rev-vdW-DF2 run on SnICl (space group Pnma, #62) finished: formation energy = -0.87 eV/atom
DFT-r2SCAN run on L21 MnCo2As finished: largest site-resolved magnetic moment = 3.43 μ_B, saturation magnetic polarisation Js = 1.48 T, absolute DOS spin polarization at EF = 100 %, energetic preference for ferromagnetism over the lowest-lying alternative ordering = 224 meV per magnetic atom
DFT-r2SCAN run on Li2ThWN4 (space group Pc, #7) finished: highest piezoelectric coupling k² for thickness-shear vibration = 43.3 %
DD-RSH-CAM with spin-orbit coupling run on Be7GeN6 (space group C222, #21) finished: theoretical bandgap difference (lowest direct − fundamental, DD-RSH-CAM) = 0.08 eV
r²SCAN+rVV10 run on NaIrSe2 (100) surface (space group Fd-3m, #227) finished: valence band maximum below the vacuum level = 4.48 eV
DFT-HSE06 run on PbHfO3 (space group R3c, #161) finished: theoretical minimum vertical gap between the valence and conduction bands = 4.02 eV [measured: PbHfO3 (perovskite, Pbam): band gap = 3.4 eV (optical measurement)]
DFT-HSE06 run on RbSn3Sb3 (space group Cmc2_1, #36) finished: theoretical minimum vertical gap between the valence and conduction bands = 1.15 eV, calculated density = 5.05 g cm⁻³, signed distance to the hull of all other phases (positive above) = -30 meV atom⁻¹
r²SCAN, from the Fermi surface run on Cu3Zn2Ga (space group P3m1, #156) finished: average Drude plasma frequency = 4.18 eV